First-principles data

With HSE06+D3(BJ), we obtain for Bi4SOSe2Cl4 (Cm) (+3% uniaxial strain along [001]) a calculated smallest valence-to-conduction band gap at the same k-point of 2.342 eV.
With AM05, we obtain for monoclinic MgY4Se7 (Cm) (uniaxial [010] strain of +1%) a calculated smallest valence-to-conduction band gap at the same k-point of 1.133 eV.
Calculations on CaHfGeO5 (C2/c) (+3% biaxial strain in the (001) plane, other dimensions held) with RS-DDH+SOC yield a calculated smallest valence-to-conduction band gap at the same k-point of 6.342 eV.
Calculations on orthorhombic CaSnSb2O8 (Cmmm) with DD-RSH-CAM yield a calculated smallest valence-to-conduction band gap at the same k-point of 4.188 eV.
With HSE06, we obtain for rhombohedral Mg6CdO7 (R-3m) a calculated smallest valence-to-conduction band gap at the same k-point of 4.097 eV.
With r2SCAN+SOC, we obtain for InGaAl4P2Sb4 (Cm) a calculated smallest valence-to-conduction band gap at the same k-point of 1.019 eV.
Calculations on tetragonal ordered Mg0.5Zn0.5O (P-4m2) (under 3 GPa pressure) with SCAN yield a calculated smallest valence-to-conduction band gap at the same k-point of 2.525 eV. Experiment gives Mg0.5Zn0.5O (alloy, P63mc) a band gap of 4.5 eV (film).
Calculations on tetragonal Mg2CdO3 (P4/nmm) with HSE06 yield a calculated smallest valence-to-conduction band gap at the same k-point of 3.018 eV.
Calculations on orthorhombic GaAl2N3 (Imm2) (at the lattice parameters of ScAl2N3) with HSEsol yield a calculated smallest valence-to-conduction band gap at the same k-point of 3.961 eV. When GaAl2N3 (alloy, P63mc) is measured, the band gap is 4.87 eV (film, optical transmittance and reflectance).
With MN12-SX, we obtain for BaSrO2 (P4/mmm) a calculated smallest valence-to-conduction band gap at the same k-point of 3.384 eV.
Calculations on rhombohedral ordered Sc0.5In0.5N (R3m) (uniaxial [0001] strain of +0.75%) with evGW@r2SCAN yield a calculated smallest valence-to-conduction band gap at the same k-point of 2.364 eV.
With HSE06, we obtain for rhombohedral LiMgH3 (R3c) (strained +0.75% in shear between [11-20] and [1-100]) a calculated smallest valence-to-conduction band gap at the same k-point of 5.446 eV.
Calculations on PbCaF4 (I41/amd) with MS0 yield a calculated smallest valence-to-conduction band gap at the same k-point of 5.257 eV.
Calculations on monoclinic YCuSnSe2S (Cc) (under biaxial strain of +1.2% in the (100) plane) with B3LYP yield a calculated smallest valence-to-conduction band gap at the same k-point of 2.671 eV.
With evGW@r2SCAN, we obtain for rhombohedral RbAsTe2 (R3m) a calculated smallest valence-to-conduction band gap at the same k-point of 1.889 eV.
With HSE12s, we obtain for tetragonal Y2O2ClI (P4mm) a calculated smallest valence-to-conduction band gap at the same k-point of 4.824 eV.